Calculations on tetragonal ZrCuAg [P4/nmm, tetragonal] with PBEsol (remark: without LO-TO splitting) yield a highest zone-center phonon of 223 cm⁻¹. Calculations on monoclinic ordered Al0.5In1.5SSe2 [Cm, monoclinic] (fixed AlGa3S2Se4 cell) with PBEsol (remark: without LO-TO splitting) yield a highest zone-center phonon of 480 cm⁻¹. With PBEsol, we obtain for tetragonal BaSiN2 [I-42d, tetragonal] ((110)-plane biaxial strain: +2.4%) (remark: without LO-TO splitting) a highest zone-center phonon of 958 cm⁻¹. Calculations on tetragonal ReAlSn [P4/nmm, tetragonal] with PBEsol (remark: without LO-TO splitting) yield a highest zone-center phonon of 402 cm⁻¹. Calculations on rhombohedral HgCrF6 [R-3, rhombohedral] with PBEsol (remark: without LO-TO splitting) yield a highest zone-center phonon of 585 cm⁻¹. With PET-OMat-S (machine-learned potential), we obtain for In4AlPAs4 [R3m] (-2% uniaxial strain along [11-20]) (remark: without LO-TO splitting) a highest zone-center phonon of 343 cm⁻¹. Calculations on cubic MgO2 (magnesium peroxide) [Pa-3, cubic] ((001)-plane biaxial strain: -3%) with PBEsol (remark: without LO-TO splitting) yield a highest zone-center phonon of 925 cm⁻¹. Calculations on SiGe [P3m1] with GFN1-xTB (tight binding) (remark: without LO-TO splitting) yield a highest zone-center phonon of 377 cm⁻¹. In the lab, Si0.5Ge0.5 (diamond-type random alloy, Fd-3m) shows a highest zone-centre phonon of 490 cm⁻¹ (film, 300 K, Raman scattering).